Calculated properties

## gahnite (Al2ZnO4), -1% uniaxial deformation along [110]
PET-OMat-S (machine-learned potential) results
volume: 9.7 Å³ per atom
lab value: unstrained Al2ZnO4 (Fd-3m): volume = 9.44 Å³/atom (diffraction)

## CoMnTi6 (Cmmm)
PBEsol results
volume: 14.5 Å³ per atom

## C10H14O4Pt (P-1), (001) in-plane biaxial strain of -1.6%
HSE06+D3 results
volume: 9.1 Å³ per atom
lab value: unstrained C10H14O4Pt (P-1): volume = 9.54 Å³/atom (200 K, diffraction)

## Ta7SrO9 (P4/mmm)
PBEsol results
volume: 12.5 Å³ per atom

## NbZnAgO4 (I-4), (001) in-plane biaxial strain of -1.5%
r2SCAN results
volume: 16.3 Å³ per atom

## Bi4Sc6SeS (C2)
PBEsol results
volume: 23.5 Å³ per atom

## FeLaMg2Ba (P4/mmm), (001) in-plane biaxial strain of +1%
PBEsol results
volume: 27.8 Å³ per atom

## SnHgAg2S3Se (Pm)
r2SCAN results
volume: 26.1 Å³ per atom

## CuPd3Pt2 (P4/mmm), +0.8% uniaxial deformation along [100]
r2SCAN results
volume: 14.5 Å³ per atom

## Mg3HfTi2Pd6 (Cmmm)
PBEsol results
volume: 16.1 Å³ per atom

## VGe2 (P6222), +1% biaxial strain in the (0001) plane
r2SCAN results
volume: 14.6 Å³ per atom

## Mo3NbCN2 (Imm2)
PBEsol results
volume: 11.1 Å³ per atom

## Ti2Cu3Ag3 (Pmm2), +2.4% biaxial strain in the (001) plane
r2SCAN results
volume: 15.3 Å³ per atom

## HfZr2S3Te3 (Cm), at 6 GPa
r2SCAN+D3(BJ) results
volume: 23.5 Å³ per atom

## NbCd3 (Pm-3m)
MACE-MPA-0 (machine-learned potential) results
volume: 19.5 Å³ per atom
lab value: volume = 18.72 Å³/atom (diffraction)

## C10H2I2O2S2 (P21/c), at 3 GPa
rVV10 results
volume: 13.9 Å³ per atom
lab value: C10H2I2O2S2 (P21/c) at ambient pressure: volume = 16.37 Å³/atom (93 K, diffraction)

## Rh4Ti4Sb3As (P-43m)
LDA results
volume: 17.8 Å³ per atom

## Fe2AsI (R3m)
rev-vdW-DF2 results
remark: doubtful: the run may have ended in a false, metastable or unconverged electronic or spin state
volume: 20.9 Å³ per atom

## CaSr2BaS4 (Cmmm), (001) in-plane biaxial strain of -2%
HSE06 results
volume: 26.9 Å³ per atom

## D019 Mn3Ge, +1.5% uniaxial deformation along [0001]
PBEsol results
volume: 11.6 Å³ per atom

## h-RuZrP, (11-20) in-plane biaxial strain of +0.5%
PET-OMAD-S (machine-learned potential) results
volume: 15.0 Å³ per atom

## SnAuCu2 (P4/mmm)
PBEsol results
volume: 15.4 Å³ per atom

## ScB4As5 (I-4)
PET-MAD-S 1.6+D3(BJ) (machine-learned potential) results
volume: 15.9 Å³ per atom

## Ta2Mn (I4/mmm)
PBEsol results
volume: 15.2 Å³ per atom

## W5Ta2 (C2/m), (001) in-plane biaxial strain of +3%
CHGNet 0.3.0 (machine-learned potential) results
volume: 16.9 Å³ per atom

## Ge3ZrO8 (P-42m)
SCAN+rVV10 results
volume: 10.1 Å³ per atom

## Ta5Zr2 (I4/mmm)
GAM results
volume: 19.8 Å³ per atom

## KNaNb2Se6 (Cmm2)
MACE-MPA-0 (machine-learned potential) results
volume: 27.1 Å³ per atom

## ZrHf2S4Te2 (P-3m1)
r2SCAN+rVV10 results
volume: 25.1 Å³ per atom

## gamma-MoC (P-6m2), -1% uniaxial strain along [1-100]
r2SCAN results
volume: 10.3 Å³ per atom

## Ru (Fm-3m), -0.5% biaxial strain in the (111) plane
PBEsol results
volume: 13.3 Å³ per atom
lab value: unstrained Ru (P63/mmc): volume = 13.55 Å³/atom (diffraction)

## NiLiO2 (I41/amd)
r2SCAN results
volume: 8.0 Å³ per atom